Compound; Space group; System; experiment; Theory; Remark; Result
Pb7Se6Te; R3m, #160; -; -; r2SCAN meta-GGA; -; hole mass (harmonic mean over directions) 0.723 m_e
BaSn3O4 (barium tin oxide); P-62c, #190; -; -; AK13; -; computed smallest direct gap 2.777 eV
TlCdFBr2; P21/m; -; -; HSE06 hybrid DFT; -; computed band gap 4.22 eV
ordered KSn0.5Ge0.5Br3; R3, #146; -; -; r2SCAN meta-GGA; -; "lowest optical phonon at the zone centre (negative if imaginary) 30.30 cm⁻¹; long-wavelength refractive index (mean over directions) 1.875"
NiAlGe; F-43m; +0.8% uniaxial strain along [110]; -; WC; -; "density of states within about 0.2 eV of the Fermi level 0.344 states/eV per atom; mean Fermi velocity 8.844 10⁵ m/s"
NaScRuH6; F-43m; on the lattice of NaYRuH6; -; HSE06 hybrid DFT; -; computed smallest direct gap 3.666 eV
Sn2Pb5Si (tin lead silicide); P3m1, #156; -; -; HSE06 hybrid DFT; -; bulk modulus 36 GPa
ordered ScTe0.5S0.5; P63/mmc, #194; -3.6% isotropic strain within the (0001) plane; -; OFR2; -; "density of states within about 0.2 eV of the Fermi level 0.291 states/eV per atom; energy relative to the unstrained cell 25.50 meV/atom; mean in-plane stress, positive in tension -5.625 GPa"
L21 Cu2ZnAl; -; -; -; DFT-LDA; -; volume 12.2 Å³/atom
M-yttrium tantalate; C2/c, #15; -; band gap 5.0 eV (transmittance); HSE06 hybrid DFT; -; computed band gap 5.74 eV
TiAuGa intermetallic; F-43m, #216; -; -; DFT (PBEsol); -; "shear modulus (Hill average) 49.71 GPa; Young's modulus (Hill average) 132.5 GPa; elastic constant C11 172.1 GPa; elastic constant C12 112.4 GPa; elastic constant C44 69.94 GPa"
Mg2EuAs2; P-3m1; -; -; r²SCAN+SOC; -; "density of states within about 0.2 eV of the Fermi level 0.869 states/eV per atom; largest spin moment on one atom 6.512 μB; largest orbital moment on one atom, in size 0.219 μB"
ScNbMoGa intermetallic; P4mm, #99; (110)-plane biaxial strain: +1%, cell clamped out of plane; -; HSE06 hybrid DFT; -; "density of states within about 0.2 eV of the Fermi level 0.505 states/eV per atom; mean Fermi velocity 4.178 10⁵ m/s; energy relative to the unstrained cell 2.817 meV/atom; mean in-plane stress, positive in tension 2.559 GPa"
GaAl2N2P; I-4m2, #119; -; -; DFT (PBEsol); without LO-TO splitting; highest zone-center phonon frequency 613 cm-1
Pt2ZnCu5; I4/mmm; -; -; PET-OMAD-S (machine-learned potential); -; volume 12.5 Å³/atom
VMoS4; Pm; -; -; SCAN+rVV10; -; density of states within about 0.2 eV of the Fermi level 0.432 states/eV per atom